First-principles data

Q: What does HSE06 hybrid DFT give for cubic Ge5N8Sn (#216)?
A: The mass per unit volume is 6.797 g/cm³, the mean nearest-neighbour distance is 1.955 Å, the cell parameter a is 8.341 Å and the average first-shell bond length around the Ge site is 1.986 Å.

Task: estimate the r2SCAN meta-GGA result for rhombohedral Hg3MnS2Te2 (#166).
Answer: mass per unit volume 8.530 g/cm³, mean nearest-neighbour distance 2.840 Å, cell parameter a 4.036 Å, unit-cell edge length c 40.40 Å and mean distance d_avg of the 6 nearest atoms from the Hg site 2.949 Å

Q: What does r2SCAN meta-GGA give for monoclinic Pt-Ni-Ag compound Pt2NiAg3 (#12)?
A: The mass per unit volume is 13.99 g/cm³, the mean nearest-neighbour distance is 2.696 Å, the cell parameter a is 9.522 Å, the b is 2.779 Å, the unit-cell edge length c is 7.688 Å and the ∠(a, c) of the conventional cell is 115.6 °.

Q: What does DFT (PBEsol) give for orthorhombic Sc-Mn-Ir compound ScMnIr (#74)?
A: The mass per unit volume is 10.62 g/cm³, the mean nearest-neighbour distance is 2.591 Å, the cell parameter a is 4.749 Å, the b is 5.340 Å, the unit-cell edge length c is 7.202 Å and the mean distance d_avg of the 16 nearest atoms from the Sc site is 3.002 Å.

Task: estimate the HSE06 hybrid DFT result for tetragonal BCsF2H2 (#115) (Pmm2 configuration, 67% heteroatomic pairs).
Answer: mass per unit volume 2.788 g/cm³, mean nearest-neighbour distance 1.615 Å, cell parameter a 5.374 Å and unit-cell edge length c 7.577 Å

Q: What does r2SCAN meta-GGA give for rhombohedral K2CdSnCl6 (potassium cadmium tin chloride) (#146)?
A: The mass per unit volume is 2.929 g/cm³, the mean nearest-neighbour distance is 2.753 Å, the cell parameter a is 7.470 Å, the unit-cell edge length c is 18.37 Å and the mean distance d_avg of the 4 nearest atoms from the Cl site is 2.974 Å.

Task: estimate the HSE06+D3 result for monoclinic F2OSe (#11).
Answer: mass per unit volume 3.226 g/cm³ and ∠(a, c) of the conventional cell 107.8 °

Q: What does HSE06 hybrid DFT give for cubic Mg6SnO8 (magnesium tin oxide) (#225) (-0.75% isotropic strain within the (001) plane)?
A: The mass per unit volume is 4.241 g/cm³, the mean nearest-neighbour distance is 2.078 Å, the shortest Mg–neighbor distance in the first coordination shell is 2.116 Å, the longest Mg bond length in the first coordination shell is 2.146 Å and the lattice strain perpendicular to the (001) planes is 0.590 %.

Task: estimate the r2SCAN meta-GGA result for Ni5In2Bi (I4/mmm).
Answer: mass per unit volume 10.40 g/cm³, mean nearest-neighbour distance 2.672 Å, cell parameter a 6.344 Å, unit-cell edge length c 5.806 Å and mean distance d_avg of the 14 nearest atoms from the Bi site 2.848 Å

Task: estimate the DFT (PBEsol) result for cubic Zr4Pd7Ge6 (zirconium palladium germanide) (#229).
Answer: mass per unit volume 9.238 g/cm³, mean nearest-neighbour distance 2.645 Å, cell parameter a 8.221 Å and average first-shell bond length around the Pd site 2.575 Å

Task: estimate the DFT (PBEsol) result for trigonal Co-Au-Cu-In compound CoAu2CuIn (#156).
Answer: mass per unit volume 12.33 g/cm³, mean nearest-neighbour distance 2.579 Å, cell parameter a 4.260 Å, unit-cell edge length c 5.412 Å and mean distance d_avg of the 8 nearest atoms from the Cu site 2.769 Å

Q: What does r2SCAN meta-GGA give for rhombohedral LaCuAl4Ge2 (lanthanum copper aluminum germanide) (#166)?
A: The mass per unit volume is 4.777 g/cm³, the mean nearest-neighbour distance is 2.571 Å, the cell parameter a is 4.165 Å, the unit-cell edge length c is 31.62 Å and the mean distance d_avg of the 6 nearest atoms from the La site is 3.082 Å.

Q: What does r2SCAN meta-GGA give for rhombohedral Co-Rh-Al compound CoRhAl5 (#160)?
A: The mass per unit volume is 4.918 g/cm³, the mean nearest-neighbour distance is 2.539 Å, the cell parameter a is 2.827 Å, the unit-cell edge length c is 43.43 Å and the mean distance d_avg of the 12 nearest atoms from the Rh site is 2.685 Å.

Experiment gives SrSi2 (I41/amd) a density of 3.51 g/cm³ (α-ThSi2 type, high-pressure high-temperature synthesised form, X-ray diffraction) and a = 4.438, c = 13.83 Å.
Task: estimate the r2SCAN meta-GGA result for beta-SrSi2 (I41/amd).
Answer: mass per unit volume 3.493 g/cm³, mean nearest-neighbour distance 2.613 Å, cell parameter a 4.446 Å, unit-cell edge length c 13.84 Å and mean distance d_avg of the 12 nearest atoms from the Sr site 3.300 Å

Task: estimate the r2SCAN meta-GGA result for monoclinic KHf2PbSe6 (potassium hafnium lead selenide) (#15).
Answer: mass per unit volume 6.138 g/cm³, mean nearest-neighbour distance 2.729 Å, cell parameter a 16.05 Å, b 12.44 Å, unit-cell edge length c 6.352 Å and ∠(a, c) of the conventional cell 113.2 °

Experimentally, LaOs2 (Fd-3m) has a = 7.737 Å (C15).
Q: What does DFT (PBEsol) give for C15 LaOs2?
A: The mass per unit volume is 15.35 g/cm³, the mean nearest-neighbour distance is 2.864 Å, the cell parameter a is 7.660 Å and the mean distance d_avg of the 16 nearest atoms from the La site is 3.211 Å.